r²SCAN run on ZrB₂ (zirconium boride) [Cmmm] finished: energy of formation = -1.03 eV/atom; vs experimental value: ZrB2 (P6/mmm): formation enthalpy = -1.116 eV/atom (298 K, oxygen bomb calorimetry)
HSE06 run on WSeS [P6̄m2] finished: calculated least direct gap = 1.24 eV; vs experimental value: WSeS (alloy, P63/mmc): optical gap = 1.77 eV (1 layer, micro-photoluminescence peak)
r2SCAN+rVV10 run on (ClF₄)(BF₄) [Amm2] finished: net moment = 0.00 μB/atom
r²SCAN run on Ca2Al3O6 [I-43m] finished: shear modulus = 31 GPa, Young's modulus = 77 GPa
r²SCAN run on SnSiO₄ [P2₁] finished: energy of formation = -2.33 eV/atom
r2SCAN's bands fitted to HSE06's (with spin-orbit coupling) run on BaAgSb (barium silver antimonide) [P6₃/mmc], temperature: 900, bands: hse06, carriers: holes, doping: 19 finished: band gap of the bands used, in HSE06 with spin-orbit coupling = 0.36 eV
r2SCAN+U run on BeTi₂B₂O₈ [I4̄2m] finished: shear modulus = 127 GPa, Young's modulus = 323 GPa
HSE06 run on Ba₂NiTiO₅ (barium nickel titanium oxide) [P4/mmm] finished: calculated least direct gap = 3.20 eV, calculated band gap with spin-orbit coupling = 3.19 eV
r2SCAN+rVV10 run on WNF [P6₃mc] finished: energy of formation = -0.93 eV/atom
HSE06 run on Pt₂GeP₂S [Pca2₁] finished: net moment = 0.00 μB/atom
r2SCAN+rVV10 run on B-V₂O₅ finished: net moment = 0.00 μB/atom
r²SCAN run on GeTe [R-3m] finished: energy of formation = -0.06 eV/atom; vs experimental value: GeTe (R3m): formation enthalpy = -33.5 kJ/mol
HSE06+D3 run on Li₂AgPS₄ [Pmn2₁] finished: net moment = 0.00 μB/atom
Boltzmann equation in the hybrid HSE06 run on Be₂GeSiN₄ [Pc], temperature: 300 finished: mean lattice thermal conductivity in HSE06 at 300 K = 79.9 W/(m K), lattice thermal conductivity in its worst direction at 300 K by the Boltzmann equation in HSE06 = 77.99 W/(m K), ratio of the best direction's lattice thermal conductivity to the worst's at 300 K by the Boltzmann equation in HSE06 = 1.07, mean width of the phonons, as a share of their frequency, at 300 K by the Boltzmann equation in HSE06 = 0.19 %, share of the lattice thermal conductivity that is tunnelling between modes at 300 K by the Boltzmann equation in HSE06 = 0.17 %
r²SCAN run on SrO₃ (strontium oxide) [Aea2] finished: density = 3.95 g/cm³, energy above competing phases = 71 meV/atom, cohesive energy = 4.09 eV/atom
r²SCAN run on Al₇Si₂P₇ [R3m] finished: volume = 20.6 Å³/atom